Computed values

Within r2SCAN, antifluorite Rb2O (Fm-3m) is found to have a volume of 25.7 Å³ per atom. Measurements on it find a volume of 25.52 Å³/atom (diffraction). wolframite-type MgWO4 (P2/c) was studied in PBE (remark: the highest polar mode's), where its TO phonon at Γ equals 837 cm⁻¹. Be3Mn4Si3O12S (P-43n) was studied in HSE06, where its bulk modulus equals 122 GPa. Measurements on it find a bulk modulus of 111 GPa (helvite, single crystal, single-crystal compression). Within r2SCAN+rVV10, Heusler Ni2TiGa (Fm-3m, cubic) is found to have a formation energy of -0.57 eV per atom. In experiments on Ni2TiGa (Fm-3m), the formation enthalpy is -170 kJ/mol (298 K, direct reaction calorimetry). Within optB86b-vdW, post-perovskite CaIrO3 is found to have a bulk modulus of 171 GPa. As measured, it has a bulk modulus of 181 GPa (single crystal, single-crystal compression to 8 GPa). Within revPBE+D3, hexagonal HoMnO3 (P63cm, hexagonal) (remark: 4f moments left out) is found to have a net magnetic moment of 0.27 μB per atom. Within r2SCAN+D3, α-FeP4 (P21/c, monoclinic) is found to have a calculated least direct gap of 1.28 eV. Measurements on it find a band gap of 0.32 eV (monoclinic, 300 K, thermal gap, twice the resistivity activation energy, resistivity vs temperature). Within revPBE, zinc-blende AlSb (remark: without LO-TO splitting) is found to have a highest zone-center phonon frequency of 300 cm⁻¹. As measured, AlSb (F-43m) has a highest zone-centre phonon of 319 cm⁻¹ (infrared reststrahlen reflectivity).